{"formula": "Sc4AlN5", "sg": "I4/mmm", "xc": "revPBE", "atomic volume [Å^3/atom]": 11.2}
{"formula": "Ba2OBr2", "sg": "Cmmm", "xc": "GGA-PBE", "atomic volume [Å^3/atom]": 32.0}
{"formula": "Li2CdSnS4", "sg": "Pmn21", "case": "+1.2% biaxial strain in the (001) plane", "experimental value": "unstrained Li2CdSnS4 (Pmn21): volume = 22.48 Å³/atom (296 K, diffraction)", "xc": "PET-MAD-S 1.6 (machine-learned potential)", "atomic volume [Å^3/atom]": 23.2}
{"formula": "β-Si3N4", "case": "uniaxially strained by -1% along [1-100]", "experimental value": "unstrained Si3N4 (P63/m): volume = 10.40 Å³/atom (295 K, diffraction)", "xc": "CHGNet 0.3.0 (machine-learned potential)", "atomic volume [Å^3/atom]": 10.6}
{"formula": "Mn3Al2VO8", "sg": "C2/m", "xc": "PBE+U", "atomic volume [Å^3/atom]": 11.0}
{"formula": "SnSiO4", "sg": "F-43m", "xc": "SevenNet-0 (machine-learned potential)", "atomic volume [Å^3/atom]": 22.8}
{"formula": "NdGa3", "sg": "Pm-3m", "xc": "PET-OMat-S (machine-learned potential)", "atomic volume [Å^3/atom]": 21.4}
{"formula": "Sc2V2GeSi", "sg": "P4mm", "xc": "GGA-PBE", "atomic volume [Å^3/atom]": 16.9}